Within r²SCAN+rVV10, TbNdTl2Se4 in P2/m is found to have an atomic volume of 29.5 Å^3/atom.

VTa4Si3 in I4/mcm was studied in r2SCAN meta-GGA, where its atomic volume equals 15.1 Å^3/atom.

AlBiSr2Te5 in Cmc21 was studied in r²SCAN+rVV10, where its atomic volume equals 33.6 Å^3/atom.

CaRh2Zn4 in P42/mnm was studied in r2SCAN meta-GGA, where its atomic volume equals 16.4 Å^3/atom.

Li3Ce2AgS6 in C2/m was studied in r2SCAN meta-GGA, where its atomic volume equals 20.3 Å^3/atom.

Within r2SCAN meta-GGA, Al2Au4La3 in C2/m is found to have an atomic volume of 23.8 Å^3/atom.

Within r2SCAN meta-GGA, Heusler AlZnCu2 is found to have an atomic volume of 12.6 Å^3/atom.

AgRuZr2 in P4/mmm was studied in r2SCAN meta-GGA, where its atomic volume equals 18.8 Å^3/atom.

Within r2SCAN meta-GGA, Na7Y2P7O24 in P2/c is found to have an atomic volume of 13.2 Å^3/atom.

SrLa2Mg9 in R-3m was studied in r2SCAN meta-GGA, where its atomic volume equals 28.2 Å^3/atom.

Within r2SCAN meta-GGA, CuTi3C in Pm-3m is found to have an atomic volume of 14.0 Å^3/atom.

Within r²SCAN+rVV10, MgRb2GeCl6 in Fm-3m is found to have an atomic volume of 26.5 Å^3/atom.

Within r²SCAN+rVV10, GaNaBr2 in P4/mmm is found to have an atomic volume of 28.0 Å^3/atom.

Ba2SiSe2S2 in P21/m was studied in r²SCAN+rVV10, where its atomic volume equals 28.1 Å^3/atom.

Within r²SCAN+rVV10, Pd2La2Te in P4/mbm is found to have an atomic volume of 24.6 Å^3/atom.

Within r2SCAN meta-GGA, gallium tantalate in Pnc2 is found to have an atomic volume of 10.6 Å^3/atom.

TaK2H7 in C2/c was studied in r2SCAN meta-GGA, where its atomic volume equals 11.3 Å^3/atom.

Within r2SCAN meta-GGA, barium orthoborate in Pnnm is found to have an atomic volume of 17.1 Å^3/atom.

Within r²SCAN+rVV10, C30H32N6O2 in P-1 is found to have an atomic volume of 8.8 Å^3/atom.

ScCuCaTe2Se in Cmcm was studied in r2SCAN meta-GGA, where its atomic volume equals 24.7 Å^3/atom.

Ga5Au3Ba2 in Ibam was studied in r2SCAN meta-GGA, where its atomic volume equals 22.6 Å^3/atom.

Within r2SCAN meta-GGA, YCo12 in I4/mmm is found to have an atomic volume of 12.1 Å^3/atom.

Within r2SCAN meta-GGA, AlSrSi in I41md is found to have an atomic volume of 24.4 Å^3/atom.

W2Ti4C3P3 in C2/c was studied in r2SCAN meta-GGA, where its atomic volume equals 12.5 Å^3/atom.

ZnTi8C4 in C2/m was studied in r2SCAN meta-GGA, where its atomic volume equals 13.4 Å^3/atom.

GaAg2Ca5 in I4/mcm was studied in r2SCAN meta-GGA, where its atomic volume equals 29.2 Å^3/atom.

alpha-Bi2Pd in C2/m was studied in r2SCAN meta-GGA, where its atomic volume equals 25.7 Å^3/atom. In experiments on it, the volume is 24.95 Å³/atom (diffraction).

PtK2F8 in C2/m was studied in r2SCAN meta-GGA, where its atomic volume equals 17.9 Å^3/atom.

WTa2 in I4/mmm was studied in r2SCAN meta-GGA, where its atomic volume equals 17.2 Å^3/atom.

SnPt12Mn3 in P4/mmm was studied in r2SCAN meta-GGA, where its atomic volume equals 15.3 Å^3/atom.

Y7Rh6Sn23 in P-3m1 was studied in r2SCAN meta-GGA, where its atomic volume equals 23.2 Å^3/atom.

Within r2SCAN meta-GGA, Mn5Cr2N2 in C2/m is found to have an atomic volume of 12.3 Å^3/atom.